First-principles data

Pt₃AlB in R3̄c, no. 167 / DFT (r2SCAN) / modulus of rigidity 56.0 GPa / E 155 GPa / ν 0.38 / density 15.2 g/cm³ / inverse volume compressibility 216 GPa / elastic anisotropy index Aᵁ 1.5
Fe2Co13 in P-1 / DFT (r2SCAN) / elastic constant C45 -16.5 GPa / elastic constant C46 23.0 GPa / elastic constant C56 23.4 GPa
MnPd11 in Immm / DFT (r2SCAN) (remark: metallic, and in good metals electrons carry most of the heat) / K/G 2.90 / speed of longitudinal sound waves 4.76 km/s / shear wave velocity 2.31 km/s / v_m 2.60 km/s / Debye temperature (Θ_D) 314 K / minimum lattice thermal conductivity 0.86 W m⁻¹ K⁻¹
Rb3Sr(BO3)2 in P-3m1 / DFT (r2SCAN) / distance between the nearest boron and oxygen atoms 1.37 angstrom / distance between the nearest strontium and oxygen atoms 2.51 angstrom / distance between the nearest rubidium and oxygen atoms 2.88 angstrom
La₄Co₂Zn₃ in P2/m, no. 10 / DFT (r2SCAN) / elastic constant C11 69.6 GPa / elastic constant C12 32.7 GPa / elastic constant C13 30.7 GPa / elastic constant C22 75.1 GPa / elastic constant C23 43.1 GPa / elastic constant C33 83.6 GPa
La₂Ni₂I in P6̄m2, no. 187 / r2SCAN+rVV10 / DOS at the Fermi level 0.87 per eV per atom
Na₂Zn(PO₄)(OH) in P2₁/c, no. 14 / DFT (r2SCAN) / heat of formation -2.08 eV atom⁻¹
LaPtIn2 in Cmcm / DFT (r2SCAN) / V_zz at the La nucleus 11.1 ×10²¹ V/m² / La quadrupolar asymmetry parameter η_Q 0.24 / La quadrupolar coupling constant C_Q (absolute value) 55.4 MHz / highest La NQR frequency 11.8 MHz
RhCuGa₂ in Cmme, no. 67 / DFT (r2SCAN) / mean Bader atomic volume of rhodium 17.0 Å^3 / mean Bader atomic volume of copper 12.3 Å^3 / mean Bader atomic volume of gallium 12.2 Å^3
Pd₃PtZn₄ in Pmmm, no. 47 / DFT (r2SCAN) / ρλ product along the least favorable axis 15.4 ×10⁻¹⁶ Ω m²
Ho₇Au₂Te₂ in C2/m, no. 12 / DFT (r2SCAN) / volume 27.2 Å^3/atom [expt.: volume = 26.95 Å³/atom (273 K, diffraction)]
PuICl in P3m1, no. 156 / r2SCAN+rVV10 / Cl quadrupolar coupling constant C_Q (absolute value) 1.29 MHz / highest Cl NQR frequency 0.647 MHz
Ba₆Pd₂PtAg in R3, no. 146 / DFT (r2SCAN) / mean Bader atomic volume of barium 38.1 Å^3 / mean Bader atomic volume of palladium 45.6 Å^3 / mean Bader atomic volume of platinum 45.2 Å^3 / mean Bader atomic volume of silver 49.5 Å^3
CaPbLa₂O₆ in R3, no. 146 / DFT (r2SCAN) / volume 15.5 Å^3/atom
ordered Mg₀.₇₅Hg₀.₂₅S in P4̄3m, no. 215 / DFT (r2SCAN) / effective mass of electrons 0.24 m₀
BaCaAl in I4mm, no. 107 / DFT (r2SCAN) / orbital-resolved DOS at E_F for Ba 5d (eV⁻¹ per Ba atom) 0.30 / orbital-resolved DOS at E_F for Ca 3d (eV⁻¹ per Ca atom) 0.21 / orbital-resolved DOS at E_F for Al 3p (eV⁻¹ per Al atom) 0.36
Zr₃Ni₃PdAs₄ in Pm, no. 6 / DFT (r2SCAN) / elastic constant C44 74.1 GPa / elastic constant C55 57.4 GPa / elastic constant C66 74.4 GPa / elastic constant C15 0.1 GPa / elastic constant C25 0.4 GPa / elastic constant C35 -17.6 GPa
TiRhPdGa in F4̄3m, no. 216 / DFT (r2SCAN) (remark: elastically unstable) / density 9.35 g/cm³
SrBi₂ZrO₆ in R3, no. 146 / DFT (r2SCAN) / splitting of the top two valence bands 0.20 eV
Sr₂ThS₄ in Pbam, no. 55 / r2SCAN+rVV10 / hull distance 37 meV atom⁻¹ / E_coh per atom 5.62 eV atom⁻¹ / density 4.62 g/cm³ / spin-orbit-corrected formation energy per atom -2.396 eV atom⁻¹
shandite-type Ni₃In₂Se₂ / DFT (r2SCAN) / occupied Se 4p band centre relative to E_F -4.48 eV
Hf₂NbC₃ in P3̄m1, no. 164 / DFT (r2SCAN) (remark: metallic, and in good metals electrons carry most of the heat) / electron thermal conductivity k_e at 300 K (WF law) 28 W m⁻¹ K⁻¹ / K/G 1.29 / speed of longitudinal sound waves 6.99 km/s / shear wave velocity 4.31 km/s / v_m 4.76 km/s / Debye temperature (Θ_D) 618 K / minimum lattice thermal conductivity 1.7 W m⁻¹ K⁻¹
RbAu2As in Cmcm / r2SCAN+rVV10 / volume 29.5 Å^3/atom
YNb₂O₅N in P1, no. 1 / DFT (r2SCAN) / Bader partial charge averaged over Y sites 2.28 e / Bader partial charge averaged over Nb sites 2.75 e / Bader partial charge averaged over O sites -1.26 e / Bader partial charge averaged over N sites -1.48 e